{"compound": "monoclinic Hg4ZnSe2Te3", "space_group": "C2/m", "method": "r2SCAN meta-GGA", "volume [Å³ per atom]": 25.8}
{"compound": "hexagonal CoAl6Ge2 (cobalt aluminum germanide)", "space_group": "P-62m", "system": "ordered, space group P-62m, 42% unlike pairs", "method": "GGA-PBEsol", "volume [Å³ per atom]": 16.2}
{"compound": "LiCu3", "space_group": "Pm-3m", "method": "OFR2", "volume [Å³ per atom]": 11.4}
{"compound": "tetragonal intermetallic W8Zn", "space_group": "I4/mmm", "method": "GGA-PBEsol", "volume [Å³ per atom]": 15.5}
{"compound": "monoclinic La3Al4Ge2 (lanthanum aluminum germanide)", "space_group": "C2/m", "method": "GGA-PBEsol", "volume [Å³ per atom]": 23.4}
{"compound": "GdAu2Li", "space_group": "Fm-3m", "method": "HSE06 hybrid DFT", "volume [Å³ per atom]": 20.8}
{"compound": "monoclinic Cu2GeS3", "space_group": "Cc", "system": "(100) plane strained biaxially by -2%", "method": "GGA-PBEsol", "volume [Å³ per atom]": 17.5}
{"compound": "rhombohedral intermetallic La3Co7Pd2", "space_group": "R-3m", "method": "PET-OMat-S (machine-learned potential)", "volume [Å³ per atom]": 16.4}
{"compound": "tetragonal intermetallic NbW8", "space_group": "I4/mmm", "method": "r2SCAN meta-GGA", "volume [Å³ per atom]": 16.2}
{"compound": "rhombohedral Cd7O3Te4", "space_group": "R3m", "method": "MACE-MPA-0 (machine-learned potential)", "volume [Å³ per atom]": 27.2}
{"compound": "monoclinic NiIrGe2 (nickel iridium germanide)", "space_group": "P2_1/m", "method": "GGA-PBEsol", "volume [Å³ per atom]": 13.9}
{"compound": "orthorhombic Lu2ZnSi2 (lutetium zinc silicide)", "space_group": "Immm", "method": "PET-OMat-S (machine-learned potential)", "volume [Å³ per atom]": 19.1}
{"compound": "tetragonal B5PAs2Sb2", "space_group": "I-4m2", "method": "r2SCAN meta-GGA", "volume [Å³ per atom]": 14.9}
{"compound": "trigonal Cd3Mg3S4Se2", "space_group": "P3m1", "method": "r²SCAN0", "volume [Å³ per atom]": 24.9}
{"compound": "tetragonal intermetallic MnFeNi4Ga2", "space_group": "P4/mmm", "system": "+1% [001] uniaxial strain", "method": "HSE06 hybrid DFT", "remark": "doubtful: it relaxed to a cell whose proportions differ from the given one's by over 8%", "volume [Å³ per atom]": 12.2}
{"compound": "rhombohedral In5N2As2Sb", "space_group": "R3m", "system": "+2% [0001] uniaxial strain", "method": "r2SCAN meta-GGA", "volume [Å³ per atom]": 24.3}
{"compound": "Mg2Co2Ga3", "space_group": "C2/m", "system": "+1% biaxial strain in the (001) plane", "method": "GGA-PBEsol", "volume [Å³ per atom]": 15.4}
{"compound": "orthorhombic intermetallic Ti3MoIn2", "space_group": "Cmmm", "method": "GGA-PBEsol", "volume [Å³ per atom]": 17.3}
{"compound": "tetragonal intermetallic Au5Zn3", "space_group": "P4/mmm", "system": "(001) plane strained biaxially by +1.5%", "method": "PET-MAD-S 1.6 (machine-learned potential)", "volume [Å³ per atom]": 16.4}
{"compound": "hexagonal NaNbS2 (sodium niobium sulfide)", "space_group": "P-6m2", "method": "r²SCAN+D3(BJ)", "volume [Å³ per atom]": 17.6, "lab value": "NaNbS2 (P63/mmc): volume = 17.81 Å³/atom (diffraction)"}
{"compound": "rhombohedral GaAlSe2Te", "space_group": "R3m", "system": "at 8 GPa", "method": "rev-vdW-DF2", "volume [Å³ per atom]": 20.6}
{"compound": "MgGa", "space_group": "C2/m", "system": "+1.6% uniaxial strain along [001]", "method": "GGA-PBEsol", "volume [Å³ per atom]": 19.1, "lab value": "unstrained MgGa (I41/a): volume = 19.16 Å³/atom (diffraction)"}
{"compound": "NiAl", "space_group": "P213", "method": "EAM (force field)", "volume [Å³ per atom]": 14.3, "lab value": "NiAl (Pm-3m): volume = 11.96 Å³/atom (diffraction)"}
{"compound": "monoclinic intermetallic Ba3In2Bi4", "space_group": "C2/m", "system": "+1.5% [001] uniaxial strain", "method": "GGA-PBEsol", "volume [Å³ per atom]": 37.4}
{"compound": "hexagonal intermetallic CeCo2Al3", "space_group": "P6/mmm", "method": "DFT-LDA", "volume [Å³ per atom]": 15.1}
{"compound": "rhombohedral PbCd6S7 (lead cadmium sulfide)", "space_group": "R3m", "method": "HSE06 hybrid DFT", "volume [Å³ per atom]": 26.8}
{"compound": "trigonal GaIn7Se5S3", "space_group": "P3m1", "method": "HSE06+D3", "volume [Å³ per atom]": 28.3}
{"compound": "orthorhombic In3AlRh2Co2Fe4Hf4", "space_group": "Fmm2", "method": "PET-OMat-S (machine-learned potential)", "volume [Å³ per atom]": 15.2}
{"compound": "orthorhombic Mg4Sn3S7 (magnesium tin sulfide)", "space_group": "Imm2", "system": "at 0.5 GPa", "method": "r²SCANh", "volume [Å³ per atom]": 20.8}
{"compound": "TlSe-type GaInSe2", "space_group": "I4/mcm", "method": "HISS+SOC", "volume [Å³ per atom]": 26.0}
{"compound": "MnSi", "space_group": "Pm-3m", "method": "DFT-LDA", "volume [Å³ per atom]": 10.4, "lab value": "MnSi (P213): volume = 11.82 Å³/atom (diffraction)"}
{"compound": "monoclinic Ge6SSe4Te", "space_group": "Cm", "system": "at 3 GPa", "method": "HSE06 hybrid DFT", "volume [Å³ per atom]": 22.0}